crystal, space group, system, functional, mean atomic volume [Å³ per atom], measured
TiVO4, I-4m2, -0.75% biaxial strain in the (001) plane, PET-OMat-S (machine-learned potential), 11.6, -
CoPtSi, P4/nmm, -, DFT (PBEsol), 12.5, -
Ag6O7Si2, P2/c, -, r2SCAN meta-GGA, 13.4, volume = 13.57 Å³/atom (diffraction)
AgCu3, C2/m, +1.2% biaxial strain in the (001) plane, EAM (force field), 13.5, -
CdMgRh8Sn2Zn4, I4/mmm, -, r2SCAN meta-GGA, 14.6, -
FeIn5Ru4, P4/mmm, at 7.5 GPa, MACE-MPA-0 (machine-learned potential), 16.1, -
EuCa6, R-3, -1.2% biaxial strain in the (0001) plane, PET-OMat-S (machine-learned potential), 41.2, -
C3S8, P-1, at 6 GPa, HSE06+D3(BJ), 16.0, C3S8 (P-1) at ambient pressure: volume = 20.98 Å³/atom (diffraction)
NbPtS2Se2, Pm, -, r2SCAN+D3(BJ), 20.6, -
Ba2I6Sr, P-62m, +1.6% uniaxial strain along [11-20], vdW-DF-cx, 39.3, -
GeSi3Sr2Zn4, P-4m2, +2% biaxial strain in the (001) plane, PET-MAD-S 1.6 (machine-learned potential), 19.8, -
Ti, Fd-3m, -, DFT (PBEsol), 17.4, Ti (P63/mmc): volume = 17.66 Å³/atom (diffraction)
HfNbS4, P-3m1, -, rVV10, 21.3, -
BrCl2Na3, P-3m1, -, PBEsol+D3, 22.9, -
AgCuHfRb2Te4, C222, at 2 GPa, DFT (PBEsol), 29.7, -
Co3Sn2Sb, P4/mmm, -, r2SCAN meta-GGA, 16.0, -
PdSc2Zn, Fm-3m, -, DFT-LDA, 16.9, -
CaNi3Si2, P6/mmm, -2% biaxial strain in the (10-10) plane, DFT (PBEsol), 13.4, -
high tridymite (O2Si), -, -, SevenNet-l3i5 (machine-learned potential), 17.3, volume = 15.23 Å³/atom (diffraction)
Ca2TiSnPN3, Pm, -1.2% biaxial strain in the (001) plane, DFT (PBEsol), 14.4, -
CrMoRu6, P-6m2, +3% uniaxial strain along [11-20], HSE06 hybrid DFT, 13.4, -
Cu2CdGeTe4, I-42m, +2% uniaxial strain along [001], GAM, 31.8, -
CMoNTi, R3m, -, DFT (PBEsol), 9.8, -
C2Gd, C2/c, -, PET-OMat-S (machine-learned potential), 14.7, -
Cs2InBiI6, Fm-3m, -1.5% biaxial strain in the (111) plane, r2SCAN meta-GGA, 49.1, -
Na6O7Si2, C2/m, -, MACE-MPA-0 (machine-learned potential), 14.8, -
Cr2N5Nb2V, P1, Cm order, r2SCAN meta-GGA, 9.8, -
Ga6InP7, R3, -, r2SCAN meta-GGA, 21.0, -
HgIn2PbI3Cl, P1, Cm order with 42% unlike pairs, DFT (PBEsol), 33.5, -
Co2MgSn, P4/mmm, -, DFT (PBEsol), 13.7, -
HgPb3Te4, P4/mmm, at 2 GPa, PET-MAD-S 1.6 (machine-learned potential), 32.1, -
HfS6Sn3Te2, P3m1, -, r2SCAN+D3(BJ), 24.9, -